With PW91, we obtain for WAl4 (space group I4/m) a density of electronic states g(E) within roughly 0.4 eV on either side of the Fermi level of 0.459 states/eV per atom.
With SevenNet-0 (machine-learned potential), we obtain for a neutral germanium vacancy defect (site 2 of 2) in HfZrGe2O8 (space group I-4m2) (36-atom cell, μi = μi(pure element)) a ΔEf of 10.6 eV.
With PBEsol, we obtain for V4SnGe3H4 (space group P-6m2) a density of electronic states g(E) within roughly 0.4 eV on either side of the Fermi level of 0.488 states/eV per atom and an E_mix (ref. VSnH and VGeH, both P-6m2) of 25.07 meV/atom.
With PET-OMat-S (machine-learned potential), we obtain for LaAuSb2(100) surface (space group P4/nmm) (film 6.6 angstroms in thickness) a surface formation energy of 0.6 J/m².
With PET-OMat-S+D3(BJ) (machine-learned potential), we obtain for MgCd4S4Te (space group I-4m2) a bulk modulus of 54 GPa.
With HSE06@PBE, we obtain for Ga2AlP3(11-20) surface (space group P3m1) (film 3.9 angstroms in thickness) a calculated minimum direct band gap of 2.894 eV.
Calculations on ordered Sn0.25Si0.25Ge0.5 (space group Cm) with PBE yield a calculated energy gap between occupied and unoccupied states of 0.000 eV.
Calculations on ordered Sn0.5Ge0.5O2(010) surface (space group Cmmm) (film 13.3 angstroms in thickness) with MACE-MPA-0 (machine-learned potential) yield a surface formation energy of 1.0 J/m².
Calculations on a nanosheet of rhombohedral BiI3 (space group R-3) (1 layer thick) with LDA yield an E_vac − E_VBM of 6.7 eV. Measurements on BiI3 (R-3) find an ionisation energy of 6.3 eV (film, ultraviolet photoelectron spectroscopy).
With PET-OMat-S+D3(BJ) (machine-learned potential), we obtain for cotunnite-type CaH2 a formation energy from the elements of -0.7 eV/atom. In the lab, it shows a formation enthalpy of -181 kJ/mol.
With optB86b-vdW, we obtain for the (11-20) surface of Sn2GeSi (space group R3m) (4.3 Å film, hydrogen-capped) a calculated band gap of 1.7 eV.
Calculations on ordered Hg0.5Zn0.5S (space group P3m1) with Stillinger-Weber (force field) (remark: without LO-TO splitting) yield a highest phonon wavenumber at q = 0 (without LO–TO splitting) of 449 1/cm.